Relaxed structures from a DFT study of interstitial Fe in MoSe2 (P63/mmc)

They can include metastable forms and reference structures, such as a clean host or a free molecule. Learned potentials proposed many of the starting structures, and made any amorphous part.

A periodic cell (FeMo38Se76, charge +1, atomic moments summing to 2.8 μB), relaxed in r2SCAN+rVV10:
115
Lattice="-11.5687 -8.5875 0 -13.2214 5.725 0 -6.6107 0 -13.0926" pbc="T T T"
Fe -28.096 -0.966 -12.642
Se -16.595 -7.688 -11.403
Se -24.788 -4.802 -11.439
Se -21.491 -4.782 -11.442
Se -18.188 -4.78 -11.44
Se -14.874 -4.705 -11.401
Se -26.375 -1.965 -11.403
Se -23.125 -1.92 -11.438
Se -19.832 -1.921 -11.443
Se -16.536 -1.914 -11.439
Se -13.208 -1.914 -11.439
Se -9.91 -1.92 -11.442
Se -24.781 0.945 -11.44
Se -21.483 0.938 -11.443
Se -18.182 0.938 -11.444
Se -14.874 0.932 -11.443
Se -11.569 0.939 -11.446
Se -8.278 0.945 -11.44
Se -19.836 3.789 -11.44
Se -16.527 3.79 -11.441
Mo -18.204 -6.678 -9.768
Mo -14.873 -6.695 -9.755
Mo -26.445 -3.862 -9.767
Mo -23.142 -3.83 -9.78
Mo -19.834 -3.829 -9.782
Mo -16.552 -3.818 -9.767
Mo -13.194 -3.818 -9.766
Mo -24.767 -0.953 -9.767
Mo -21.479 -0.969 -9.78
Mo -18.181 -0.965 -9.781
Mo -14.873 -0.973 -9.781
Mo -11.563 -0.962 -9.78
Mo -8.26 -0.965 -9.781
Mo -23.134 1.895 -9.782
Mo -19.834 1.89 -9.781
Mo -16.527 1.89 -9.783
Mo -13.219 1.886 -9.78
Mo -9.923 1.895 -9.781
Mo -18.177 4.727 -9.768
Se -16.533 -7.652 -8.119
Se -21.488 -4.783 -8.124
Se -18.191 -4.778 -8.106
Se -14.873 -4.778 -8.117
Se -11.555 -4.778 -8.106
Se -26.437 -1.929 -8.118
Se -23.126 -1.925 -8.114
Se -19.831 -1.922 -8.122
Se -16.53 -1.912 -8.115
Se -13.214 -1.911 -8.114
Se -9.91 -1.92 -8.124
Se -21.483 0.939 -8.122
Se -18.18 0.939 -8.123
Se -14.874 0.934 -8.124
Se -11.568 0.94 -8.118
Se -8.276 0.941 -8.115
Se -19.839 3.794 -8.115
Se -16.527 3.786 -8.105
Se -13.216 3.789 -8.115
Se -11.6 -6.656 -4.986
Se -23.149 -3.829 -4.986
Se -19.82 -3.828 -4.986
Se -9.935 -3.773 -4.985
Se -21.483 -0.935 -4.997
Se -18.146 -0.931 -4.985
Se -19.811 1.951 -4.986
Se -18.175 -6.669 -4.947
Se -14.881 -6.661 -4.948
Se -16.518 -3.803 -4.949
Se -13.227 -3.793 -4.949
Se -14.864 -0.936 -4.946
Se -11.572 -0.928 -4.946
Se -8.262 -0.928 -4.949
Se -4.953 -0.93 -4.946
Se -16.518 1.928 -4.948
Se -13.226 1.918 -4.946
Se -9.917 1.918 -4.949
Se -14.881 4.784 -4.95
Mo -8.262 -4.708 -3.36
Mo -23.174 -1.912 -3.362
Mo -19.793 -1.912 -3.361
Mo -13.225 -7.614 -3.298
Mo -18.177 -4.758 -3.297
Mo -14.871 -4.755 -3.287
Mo -11.563 -4.755 -3.311
Mo -21.484 -4.748 -3.312
Mo -16.52 -1.89 -3.296
Mo -13.217 -1.889 -3.284
Mo -9.918 -1.885 -3.296
Mo -6.607 -1.887 -3.296
Mo -18.183 0.969 -3.311
Mo -14.874 0.968 -3.284
Mo -11.57 0.975 -3.284
Mo -8.262 0.975 -3.286
Mo -4.957 0.972 -3.283
Mo -16.528 3.834 -3.287
Mo -13.222 3.83 -3.297
Se -21.483 -0.936 -1.813
Se -11.558 -6.668 -1.659
Se -23.137 -3.786 -1.659
Se -19.83 -3.787 -1.66
Se -9.904 -3.803 -1.659
Se -6.621 -3.804 -1.658
Se -18.188 -0.943 -1.658
Se -14.869 -6.662 -1.626
Se -16.526 -3.798 -1.633
Se -13.208 -3.806 -1.634
Se -14.873 -0.941 -1.625
Se -11.563 -0.934 -1.625
Se -8.262 -0.936 -1.632
Se -4.96 -0.938 -1.626
Se -16.538 1.919 -1.633
Se -13.224 1.93 -1.626
Se -9.915 1.941 -1.634
Se -6.61 1.931 -1.626
Se -14.872 4.79 -1.633

A periodic cell (FeMo18Se36, charge +2, atomic moments summing to 3.8 μB), relaxed in r2SCAN+rVV10 with forces of up to 0.21 eV/Å left:
55
Lattice="9.916 0 0 4.958 8.5875 0 0 0 13.0926" pbc="T T T"
Fe 3.306 1.91 0.503
Se 1.532 0.89 1.657
Se 5.061 0.92 1.668
Se 8.258 0.962 1.679
Se 6.621 3.824 1.663
Se 9.911 3.822 1.657
Se 3.323 3.921 1.669
Se 4.96 6.672 1.675
Se 8.264 6.675 1.655
Se 11.569 6.68 1.658
Mo 3.296 1.9 3.295
Mo 6.622 1.934 3.34
Mo 9.899 1.924 3.334
Mo 4.987 4.767 3.337
Mo 8.263 4.771 3.315
Mo 11.543 4.773 3.321
Mo 6.615 7.611 3.331
Mo 9.907 7.611 3.32
Mo 13.214 7.627 3.326
Se 1.663 0.96 4.967
Se 4.945 0.958 4.963
Se 8.264 0.953 4.992
Se 3.303 3.804 4.96
Se 6.628 3.828 5
Se 9.914 3.825 4.99
Se 4.958 6.68 4.99
Se 8.268 6.677 4.989
Se 11.565 6.678 4.985
Se 3.305 1.907 8.122
Se 6.624 1.912 8.111
Se 9.9 1.91 8.112
Se 4.968 4.779 8.111
Se 8.265 4.771 8.138
Se 11.558 4.781 8.111
Se 6.604 7.617 8.112
Se 9.921 7.617 8.111
Se 13.219 7.63 8.132
Mo 1.614 0.932 9.752
Mo 5.003 0.932 9.753
Mo 8.265 0.96 9.784
Mo 6.607 3.815 9.784
Mo 9.929 3.815 9.784
Mo 3.308 3.866 9.752
Mo 4.964 6.678 9.784
Mo 8.267 6.692 9.784
Mo 11.567 6.678 9.785
Se 3.304 1.905 11.284
Se 6.613 1.902 11.436
Se 9.911 1.901 11.435
Se 4.954 4.774 11.437
Se 8.264 4.77 11.438
Se 11.569 4.775 11.441
Se 6.603 7.63 11.436
Se 9.921 7.63 11.441
Se 13.219 7.63 11.442

A periodic cell (FeMo18Se36, charge +1, atomic moments summing to 2.9 μB), relaxed in r2SCAN+rVV10:
{"group": "P-1", "cell": {"a": 9.916, "b": 9.916, "c": 13.093, "alpha": 90.0, "beta": 90.0, "gamma": 120.0}, "sites": [["Fe", "1a", 0, 0, 0], ["Mo", "2i", 0.1107, 0.5554, 0.7482], ["Mo", "2i", 0.1115, 0.2235, 0.7465], ["Mo", "2i", 0.1119, 0.8883, 0.7462], ["Mo", "2i", 0.223, 0.7768, 0.2517], ["Mo", "2i", 0.223, 0.4456, 0.2516], ["Mo", "2i", 0.224, 0.1116, 0.2536], ["Mo", "2i", 0.4442, 0.5554, 0.7482], ["Mo", "2i", 0.4443, 0.889, 0.7482], ["Mo", "2i", 0.4457, 0.2232, 0.7483], ["Se", "2i", 0.1109, 0.2211, 0.1267], ["Se", "2i", 0.1116, 0.8899, 0.1265], ["Se", "2i", 0.1118, 0.556, 0.125], ["Se", "2i", 0.1122, 0.5562, 0.3784], ["Se", "2i", 0.1123, 0.2239, 0.379], ["Se", "2i", 0.1124, 0.8887, 0.3791], ["Se", "2i", 0.2209, 0.11, 0.8733], ["Se", "2i", 0.2213, 0.4434, 0.8746], ["Se", "2i", 0.2215, 0.7773, 0.8746], ["Se", "2i", 0.222, 0.4447, 0.621], ["Se", "2i", 0.2222, 0.7765, 0.6209], ["Se", "2i", 0.2231, 0.1114, 0.6209], ["Se", "2i", 0.4447, 0.5562, 0.3784], ["Se", "2i", 0.4448, 0.889, 0.3785], ["Se", "2i", 0.445, 0.2227, 0.1253], ["Se", "2i", 0.4451, 0.5559, 0.1249], ["Se", "2i", 0.4452, 0.8896, 0.1247], ["Se", "2i", 0.4462, 0.2234, 0.379]]}

A periodic cell (FeMo38Se76, charge +1, atomic moments summing to 2.9 μB), relaxed in r2SCAN+rVV10:
115
Lattice="-11.5687 -8.5875 0 -13.2214 5.725 0 -6.6107 0 -13.0926" pbc="T T T"
Se -24.795 -4.764 -11.459
Se -21.49 -4.763 -11.456
Se -18.178 -4.771 -11.451
Se -14.866 -4.761 -11.456
Se -26.435 -1.903 -11.457
Se -23.137 -1.905 -11.461
Se -19.832 -1.911 -11.458
Se -16.524 -1.91 -11.458
Se -13.218 -1.9 -11.459
Se -9.913 -1.902 -11.452
Se -18.177 0.948 -11.456
Se -24.784 0.961 -11.459
Se -21.486 0.95 -11.456
Se -14.88 0.959 -11.458
Se -11.578 0.96 -11.456
Se -16.529 3.821 -11.451
Se -16.529 -7.631 -11.43
Se -8.262 0.958 -11.431
Se -19.83 3.82 -11.431
Mo -18.179 -6.663 -9.765
Mo -14.857 -6.665 -9.792
Mo -26.446 -3.81 -9.794
Mo -23.141 -3.81 -9.799
Mo -19.831 -3.818 -9.794
Mo -16.524 -3.816 -9.794
Mo -13.214 -3.808 -9.799
Mo -21.484 -0.955 -9.799
Mo -18.178 -0.958 -9.798
Mo -14.873 -0.95 -9.8
Mo -8.273 -0.956 -9.767
Mo -24.784 -0.947 -9.799
Mo -11.565 -0.947 -9.795
Mo -23.132 1.915 -9.794
Mo -19.831 1.893 -9.79
Mo -16.53 1.914 -9.794
Mo -13.228 1.916 -9.799
Mo -9.933 1.92 -9.791
Mo -18.169 4.768 -9.765
Se -16.515 -7.623 -8.125
Se -21.491 -4.763 -8.134
Se -18.178 -4.755 -8.124
Se -14.865 -4.762 -8.134
Se -11.566 -4.767 -8.137
Se -26.435 -1.901 -8.134
Se -23.137 -1.905 -8.137
Se -19.832 -1.907 -8.137
Se -16.523 -1.905 -8.138
Se -13.222 -1.902 -8.138
Se -9.926 -1.91 -8.124
Se -21.485 0.95 -8.133
Se -18.178 0.948 -8.133
Se -14.876 0.955 -8.138
Se -11.577 0.962 -8.134
Se -8.275 0.964 -8.125
Se -19.832 3.807 -8.124
Se -16.516 3.814 -8.123
Se -13.222 3.822 -8.137
Se -18.179 -6.685 -4.955
Se -14.885 -6.676 -4.969
Se -11.569 -6.669 -4.969
Se -23.126 -3.826 -4.968
Se -19.823 -3.824 -4.959
Se -16.525 -3.818 -4.955
Se -13.223 -3.811 -4.959
Se -9.916 -3.812 -4.96
Se -21.475 -0.953 -4.969
Se -18.179 -0.96 -4.955
Se -14.878 -0.957 -4.955
Se -11.568 -0.956 -4.956
Se -8.264 -0.958 -4.956
Se -4.966 -0.961 -4.959
Se -19.835 1.904 -4.955
Se -16.535 1.9 -4.958
Se -13.223 1.893 -4.969
Se -9.91 1.901 -4.959
Se -14.886 4.761 -4.968
Mo -13.232 -7.631 -3.327
Mo -21.468 -4.783 -3.301
Mo -18.173 -4.778 -3.294
Mo -14.87 -4.776 -3.299
Mo -11.569 -4.755 -3.302
Mo -8.269 -4.777 -3.298
Mo -23.128 -1.906 -3.326
Mo -19.835 -1.915 -3.298
Mo -16.528 -1.913 -3.293
Mo -13.223 -1.905 -3.295
Mo -9.917 -1.907 -3.294
Mo -6.616 -1.915 -3.294
Mo -18.187 0.945 -3.294
Mo -8.26 0.948 -3.294
Mo -4.955 0.947 -3.298
Mo -14.876 0.954 -3.298
Mo -11.569 0.955 -3.299
Mo -16.544 3.803 -3.301
Mo -13.222 3.801 -3.327
Se -11.571 -6.683 -1.662
Se -23.139 -3.821 -1.662
Se -14.872 4.769 -1.663
Se -14.872 -6.684 -1.641
Se -19.823 -3.823 -1.636
Se -16.521 -3.821 -1.634
Se -13.223 -3.811 -1.637
Se -9.915 -3.813 -1.636
Se -6.617 -3.823 -1.634
Se -21.488 -0.96 -1.641
Se -18.183 -0.962 -1.634
Se -14.877 -0.952 -1.634
Se -11.569 -0.951 -1.634
Se -8.264 -0.957 -1.632
Se -4.966 -0.96 -1.636
Se -16.534 1.899 -1.637
Se -13.223 1.908 -1.641
Se -9.911 1.901 -1.637
Se -6.606 1.902 -1.634
Fe 0 0 0

A periodic cell (FeMo18Se36, charge +2, net moment 4 μB), relaxed in HSE06:
{"group": "P-1", "cell": {"a": 9.916, "b": 9.916, "c": 13.093, "alpha": 90.0, "beta": 90.0, "gamma": 120.0}, "sites": [["Fe", "1a", 0, 0, 0], ["Mo", "2i", 0.1105, 0.5555, 0.7475], ["Mo", "2i", 0.1116, 0.2235, 0.747], ["Mo", "2i", 0.1123, 0.8883, 0.7455], ["Mo", "2i", 0.2234, 0.7764, 0.2516], ["Mo", "2i", 0.2235, 0.4461, 0.2518], ["Mo", "2i", 0.2237, 0.1114, 0.2532], ["Mo", "2i", 0.4444, 0.5556, 0.7477], ["Mo", "2i", 0.4446, 0.8897, 0.7475], ["Mo", "2i", 0.4463, 0.2238, 0.7482], ["Se", "2i", 0.1104, 0.2227, 0.1298], ["Se", "2i", 0.1117, 0.5556, 0.1271], ["Se", "2i", 0.1123, 0.8884, 0.3771], ["Se", "2i", 0.1126, 0.224, 0.3776], ["Se", "2i", 0.1127, 0.5564, 0.3774], ["Se", "2i", 0.1127, 0.8892, 0.1286], ["Se", "2i", 0.2216, 0.4441, 0.6223], ["Se", "2i", 0.2217, 0.4445, 0.8725], ["Se", "2i", 0.2218, 0.7772, 0.8721], ["Se", "2i", 0.2223, 0.1095, 0.8705], ["Se", "2i", 0.2225, 0.7765, 0.6216], ["Se", "2i", 0.2233, 0.112, 0.6223], ["Se", "2i", 0.4445, 0.8881, 0.3774], ["Se", "2i", 0.4448, 0.5562, 0.3774], ["Se", "2i", 0.4452, 0.5557, 0.1269], ["Se", "2i", 0.4455, 0.8895, 0.1267], ["Se", "2i", 0.4455, 0.2229, 0.3777], ["Se", "2i", 0.4457, 0.2229, 0.1276]]}

A periodic cell (FeMo18Se36, charge +1, net moment 3 μB), relaxed in HSE06:
55
Lattice="9.916 0 0 4.958 8.5875 0 0 0 13.0926" pbc="T T T"
Fe 3.305 1.875 0.431
Se 1.583 0.879 1.749
Se 5.025 0.883 1.748
Se 8.262 0.924 1.718
Se 6.615 3.784 1.714
Se 9.915 3.784 1.712
Se 3.308 3.856 1.749
Se 4.962 6.64 1.718
Se 8.264 6.642 1.712
Se 11.566 6.642 1.714
Mo 8.263 4.734 3.346
Mo 3.299 1.867 3.359
Mo 6.623 1.884 3.363
Mo 9.894 1.882 3.364
Mo 4.975 4.739 3.364
Mo 11.548 4.742 3.362
Mo 6.608 7.572 3.363
Mo 9.913 7.574 3.361
Mo 13.216 7.593 3.352
Se 1.65 0.917 4.986
Se 4.958 0.918 4.984
Se 8.261 0.913 4.998
Se 3.305 3.78 4.984
Se 6.624 3.789 4.998
Se 9.907 3.786 4.997
Se 4.953 6.644 4.998
Se 8.264 6.634 4.997
Se 11.571 6.644 4.998
Se 3.306 1.909 8.103
Se 6.633 1.917 8.108
Se 9.895 1.914 8.108
Se 4.976 4.784 8.109
Se 8.265 4.772 8.136
Se 11.551 4.785 8.107
Se 6.604 7.612 8.108
Se 9.92 7.611 8.106
Se 13.22 7.632 8.136
Mo 1.621 0.936 9.716
Mo 4.997 0.935 9.716
Mo 3.308 3.862 9.718
Mo 8.266 0.964 9.763
Mo 6.609 3.817 9.76
Mo 9.927 3.815 9.76
Mo 4.967 6.678 9.763
Mo 8.267 6.692 9.759
Mo 11.564 6.678 9.761
Se 3.305 1.907 11.237
Se 6.602 1.901 11.391
Se 9.924 1.9 11.39
Se 4.949 4.767 11.392
Se 8.265 4.772 11.394
Se 11.577 4.768 11.393
Se 6.608 7.643 11.39
Se 9.918 7.641 11.392
Se 13.219 7.631 11.397

A periodic cell (FeMo18Se36, net moment 2 μB), relaxed in HSE06 with forces of up to 0.21 eV/Å left:
55
Lattice="9.916 0 0 4.958 8.5875 0 0 0 13.0926" pbc="T T T"
Fe 3.299 1.908 0.48
Se 1.542 0.892 1.681
Se 5.048 0.911 1.715
Se 8.267 0.962 1.701
Se 6.618 3.822 1.699
Se 9.905 3.825 1.69
Se 3.312 3.916 1.713
Se 4.964 6.68 1.702
Se 8.266 6.666 1.689
Se 11.566 6.679 1.701
Mo 3.321 1.92 3.299
Mo 6.631 1.925 3.346
Mo 9.878 1.94 3.346
Mo 4.981 4.777 3.344
Mo 8.262 4.769 3.332
Mo 11.533 4.779 3.341
Mo 6.62 7.583 3.345
Mo 9.905 7.595 3.342
Mo 13.216 7.63 3.331
Se 1.673 0.965 4.943
Se 4.946 0.956 4.953
Se 8.265 0.951 4.981
Se 3.301 3.808 4.953
Se 6.621 3.823 4.981
Se 9.906 3.827 4.981
Se 4.956 6.682 4.979
Se 8.266 6.667 4.982
Se 11.568 6.679 4.973
Se 3.305 1.907 8.12
Se 6.629 1.914 8.122
Se 9.899 1.911 8.123
Se 4.973 4.781 8.122
Se 8.265 4.771 8.146
Se 11.555 4.781 8.122
Se 6.606 7.617 8.121
Se 9.919 7.615 8.121
Se 13.221 7.632 8.146
Mo 1.628 0.94 9.738
Mo 4.991 0.939 9.736
Mo 3.309 3.854 9.737
Mo 8.266 0.961 9.776
Mo 6.611 3.817 9.773
Mo 9.925 3.815 9.773
Mo 4.966 6.679 9.775
Mo 8.267 6.689 9.772
Mo 11.566 6.678 9.774
Se 3.306 1.907 11.277
Se 6.603 1.901 11.406
Se 9.922 1.9 11.407
Se 4.95 4.768 11.406
Se 8.265 4.771 11.408
Se 11.576 4.768 11.406
Se 6.608 7.639 11.406
Se 9.918 7.639 11.407
Se 13.22 7.631 11.411

A periodic cell (FeMo18Se36, charge -1, net moment 1 μB), relaxed in HSE06 with forces of up to 0.29 eV/Å left:
55
Lattice="9.916 0 0 4.958 8.5875 0 0 0 13.0926" pbc="T T T"
Fe 3.279 1.915 0.478
Se 1.53 0.896 1.675
Se 5.059 0.916 1.684
Se 8.258 0.96 1.709
Se 6.616 3.824 1.702
Se 9.909 3.821 1.695
Se 3.327 3.919 1.686
Se 4.961 6.677 1.703
Se 8.264 6.665 1.691
Se 11.574 6.678 1.699
Mo 3.298 1.917 3.284
Mo 8.263 4.768 3.334
Mo 11.547 4.776 3.335
Mo 6.614 7.594 3.342
Mo 9.909 7.593 3.336
Mo 13.218 7.629 3.337
Mo 6.627 1.931 3.353
Mo 9.881 1.927 3.35
Mo 4.987 4.784 3.353
Se 1.674 0.963 4.945
Se 4.931 0.957 4.941
Se 3.305 3.798 4.946
Se 8.259 0.95 4.989
Se 6.625 3.823 4.99
Se 9.914 3.825 4.981
Se 4.959 6.688 4.987
Se 8.266 6.67 4.978
Se 11.569 6.677 4.973
Se 6.62 1.917 8.136
Se 9.908 1.906 8.123
Se 4.972 4.785 8.132
Se 8.268 4.772 8.139
Se 11.526 4.79 8.1
Se 6.609 7.626 8.121
Se 9.915 7.579 8.095
Se 3.352 1.932 8.164
Se 13.206 7.626 8.151
Mo 1.641 0.943 9.734
Mo 5.027 0.831 9.752
Mo 8.271 0.958 9.772
Mo 6.632 3.839 9.772
Mo 9.926 3.819 9.77
Mo 3.25 3.938 9.753
Mo 4.965 6.688 9.771
Mo 8.274 6.686 9.77
Mo 11.531 6.657 9.776
Se 3.349 1.928 11.26
Se 6.613 1.908 11.396
Se 9.933 1.893 11.398
Se 4.961 4.782 11.401
Se 8.268 4.772 11.412
Se 11.536 4.779 11.439
Se 9.91 7.591 11.443
Se 13.209 7.627 11.399
Se 6.61 7.653 11.398

A periodic cell (FeMo18Se36, charge -2), relaxed in HSE06 with forces of up to 0.11 eV/Å left:
55
Lattice="9.916 0 0 4.958 8.5875 0 0 0 13.0926" pbc="T T T"
Fe 3.291 1.899 0.608
Se 1.569 0.911 1.551
Se 5.032 0.93 1.553
Se 6.613 3.818 1.645
Se 9.916 3.818 1.644
Se 3.318 3.891 1.551
Se 8.263 6.679 1.644
Se 8.261 0.967 1.665
Se 4.965 6.673 1.663
Se 11.568 6.679 1.663
Mo 3.298 1.904 3.229
Mo 6.614 1.931 3.301
Mo 9.902 1.927 3.301
Mo 4.978 4.762 3.298
Mo 8.261 4.769 3.284
Mo 11.549 4.761 3.292
Mo 6.62 7.612 3.299
Mo 9.898 7.618 3.293
Mo 13.218 7.63 3.282
Se 8.261 0.95 4.93
Se 1.679 0.97 4.894
Se 4.928 0.969 4.893
Se 3.304 3.785 4.893
Se 6.619 3.823 4.934
Se 9.913 3.821 4.929
Se 4.955 6.68 4.927
Se 8.264 6.677 4.927
Se 11.57 6.68 4.919
Se 3.306 1.909 8.191
Se 6.615 1.914 8.173
Se 9.91 1.912 8.171
Se 4.966 4.769 8.175
Se 8.267 4.771 8.188
Se 11.563 4.772 8.174
Se 6.61 7.625 8.171
Se 9.916 7.627 8.173
Se 13.223 7.634 8.182
Mo 1.641 0.947 9.804
Mo 4.974 0.947 9.808
Mo 8.266 0.964 9.816
Mo 3.307 3.835 9.811
Mo 6.615 3.817 9.818
Mo 9.926 3.813 9.819
Mo 4.968 6.678 9.814
Mo 8.266 6.69 9.818
Mo 11.566 6.679 9.81
Se 13.221 7.633 11.448
Se 3.298 1.904 11.496
Se 6.6 1.905 11.454
Se 9.926 1.899 11.456
Se 4.953 4.765 11.453
Se 8.267 4.772 11.454
Se 11.575 4.771 11.454
Se 6.61 7.643 11.455
Se 9.919 7.638 11.453

A periodic cell (FeMo18Se36, charge -2), relaxed in HSE06 with forces of up to 0.13 eV/Å left:
55
Lattice="9.916 0 0 4.958 8.5875 0 0 0 13.0926" pbc="T T T"
Fe 3.315 1.878 0.47
Se 1.571 0.908 1.719
Se 5.077 0.892 1.736
Se 8.255 0.956 1.71
Se 9.907 3.819 1.701
Se 3.316 3.908 1.708
Se 6.622 3.865 1.651
Se 4.961 6.677 1.685
Se 8.235 6.664 1.664
Se 11.566 6.67 1.71
Mo 3.288 1.916 3.298
Mo 9.882 1.927 3.347
Mo 6.662 2.049 3.342
Mo 5.011 4.798 3.339
Mo 8.242 4.784 3.33
Mo 11.54 4.771 3.342
Mo 9.849 7.517 3.344
Mo 6.602 7.574 3.344
Mo 13.239 7.6 3.33
Se 4.977 0.946 4.913
Se 1.665 0.955 4.944
Se 3.321 3.804 4.942
Se 8.249 0.943 4.969
Se 9.903 3.823 4.973
Se 6.626 3.868 5.018
Se 4.952 6.677 4.989
Se 8.234 6.659 5.007
Se 11.574 6.674 4.967
Se 6.629 1.918 8.131
Se 9.907 1.907 8.124
Se 4.975 4.785 8.133
Se 8.265 4.772 8.139
Se 11.52 4.789 8.097
Se 6.607 7.627 8.124
Se 9.912 7.58 8.093
Se 3.347 1.931 8.155
Se 13.207 7.626 8.151
Mo 5.03 0.845 9.742
Mo 1.64 0.945 9.737
Mo 3.25 3.933 9.745
Mo 8.271 0.958 9.774
Mo 6.632 3.832 9.774
Mo 9.922 3.82 9.773
Mo 4.964 6.688 9.774
Mo 8.27 6.685 9.771
Mo 11.533 6.658 9.773
Se 3.35 1.931 11.263
Se 6.61 1.906 11.401
Se 9.934 1.896 11.401
Se 4.956 4.776 11.4
Se 8.266 4.773 11.414
Se 11.539 4.778 11.435
Se 9.909 7.603 11.436
Se 13.207 7.625 11.402
Se 6.611 7.654 11.401

A periodic cell (FeMo18Se36, net moment 4 μB), relaxed in HSE06:
55
Lattice="9.916 0 0 4.958 8.5875 0 0 0 13.0926" pbc="T T T"
Se 1.651 0.956 1.681
Se 4.962 0.964 1.664
Se 8.268 0.954 1.683
Se 3.312 3.821 1.666
Se 6.606 3.819 1.669
Se 9.915 3.819 1.668
Se 4.956 6.693 1.68
Se 8.261 6.684 1.67
Se 11.57 6.686 1.674
Mo 3.317 1.916 3.31
Mo 6.6 1.913 3.313
Mo 9.913 1.917 3.32
Mo 4.954 4.766 3.314
Mo 8.26 4.769 3.303
Mo 11.567 4.763 3.302
Mo 6.615 7.631 3.322
Mo 9.908 7.642 3.304
Mo 13.212 7.632 3.327
Se 1.661 0.964 4.949
Se 4.961 0.961 4.946
Se 3.311 3.821 4.946
Se 6.608 3.82 4.945
Se 9.916 3.828 4.943
Se 8.271 6.677 4.945
Se 11.558 6.676 4.943
Se 8.261 0.964 4.954
Se 4.962 6.68 4.955
Se 3.316 1.911 8.143
Se 6.603 1.911 8.141
Se 9.912 1.908 8.131
Se 4.957 4.76 8.143
Se 8.265 4.768 8.141
Se 11.562 4.766 8.14
Se 6.613 7.624 8.132
Se 9.912 7.626 8.14
Se 13.212 7.623 8.137
Mo 4.966 0.946 9.783
Mo 1.662 0.956 9.76
Mo 8.259 0.957 9.764
Mo 3.307 3.824 9.784
Mo 6.614 3.818 9.784
Mo 9.919 3.822 9.772
Mo 4.961 6.67 9.766
Mo 8.274 6.675 9.773
Mo 11.556 6.671 9.776
Se 3.304 1.902 11.412
Se 6.613 1.904 11.416
Se 9.918 1.895 11.406
Se 4.958 4.769 11.418
Se 8.267 4.768 11.417
Se 11.561 4.766 11.42
Se 6.606 7.634 11.403
Se 9.912 7.624 11.422
Se 13.222 7.631 11.404
Fe 14.869 8.584 13.089

A periodic cell (FeMo18Se36, charge +2, net moment 4 μB), relaxed in DD-RSH-CAM:
{"group": "P-1", "cell": {"a": 9.916, "b": 9.916, "c": 13.093, "alpha": 90.0, "beta": 90.0, "gamma": 120.0}, "sites": [["Fe", "1a", 0, 0, 0], ["Mo", "2i", 0.1105, 0.5555, 0.7473], ["Mo", "2i", 0.1117, 0.2237, 0.7465], ["Mo", "2i", 0.1123, 0.8883, 0.7451], ["Mo", "2i", 0.2235, 0.7762, 0.2522], ["Mo", "2i", 0.2236, 0.4464, 0.2523], ["Mo", "2i", 0.2238, 0.1115, 0.2538], ["Mo", "2i", 0.4444, 0.5556, 0.7474], ["Mo", "2i", 0.4447, 0.8898, 0.7472], ["Mo", "2i", 0.4467, 0.2239, 0.7476], ["Se", "2i", 0.1111, 0.2235, 0.1307], ["Se", "2i", 0.1118, 0.5557, 0.1273], ["Se", "2i", 0.1123, 0.8884, 0.3777], ["Se", "2i", 0.1125, 0.5564, 0.378], ["Se", "2i", 0.1126, 0.2242, 0.3781], ["Se", "2i", 0.1132, 0.8888, 0.1296], ["Se", "2i", 0.2217, 0.4444, 0.8723], ["Se", "2i", 0.2217, 0.4442, 0.6219], ["Se", "2i", 0.2218, 0.7772, 0.8719], ["Se", "2i", 0.2225, 0.7765, 0.6213], ["Se", "2i", 0.2232, 0.1101, 0.8696], ["Se", "2i", 0.2233, 0.112, 0.6218], ["Se", "2i", 0.4445, 0.8883, 0.378], ["Se", "2i", 0.4448, 0.5561, 0.378], ["Se", "2i", 0.4451, 0.5558, 0.1272], ["Se", "2i", 0.4454, 0.8894, 0.127], ["Se", "2i", 0.4457, 0.223, 0.3781], ["Se", "2i", 0.4457, 0.2229, 0.1278]]}

A periodic cell (FeMo18Se36, charge +1, net moment 3 μB), relaxed in DD-RSH-CAM:
55
Lattice="9.916 0 0 4.958 8.5875 0 0 0 13.0926" pbc="T T T"
Fe 3.309 1.878 0.405
Se 8.262 0.925 1.727
Se 6.615 3.784 1.724
Se 9.916 3.784 1.723
Se 4.962 6.64 1.727
Se 8.265 6.643 1.722
Se 11.565 6.641 1.722
Se 1.581 0.878 1.77
Se 5.027 0.882 1.769
Se 3.308 3.859 1.768
Mo 3.299 1.867 3.379
Mo 6.625 1.883 3.376
Mo 9.892 1.881 3.376
Mo 4.975 4.741 3.376
Mo 8.263 4.734 3.356
Mo 11.547 4.744 3.375
Mo 6.606 7.57 3.376
Mo 9.915 7.572 3.374
Mo 13.216 7.593 3.362
Se 1.647 0.915 5.001
Se 4.961 0.917 5
Se 8.261 0.912 5.011
Se 3.305 3.783 5
Se 6.626 3.79 5.01
Se 9.906 3.787 5.009
Se 4.952 6.644 5.011
Se 8.264 6.633 5.009
Se 11.572 6.645 5.011
Se 3.306 1.909 8.084
Se 6.637 1.919 8.095
Se 9.891 1.915 8.096
Se 4.98 4.787 8.096
Se 8.265 4.772 8.128
Se 11.547 4.787 8.095
Se 6.603 7.608 8.095
Se 9.92 7.607 8.093
Se 13.22 7.631 8.129
Mo 1.618 0.934 9.697
Mo 5.002 0.933 9.697
Mo 3.308 3.867 9.698
Mo 8.267 6.693 9.75
Mo 8.266 0.964 9.754
Mo 6.609 3.817 9.752
Mo 9.927 3.815 9.751
Mo 4.968 6.678 9.754
Mo 11.563 6.677 9.753
Se 3.305 1.908 11.2
Se 6.6 1.899 11.381
Se 9.926 1.898 11.381
Se 4.947 4.765 11.382
Se 8.265 4.772 11.386
Se 11.579 4.766 11.383
Se 6.608 7.646 11.381
Se 9.918 7.644 11.383
Se 13.219 7.63 11.389
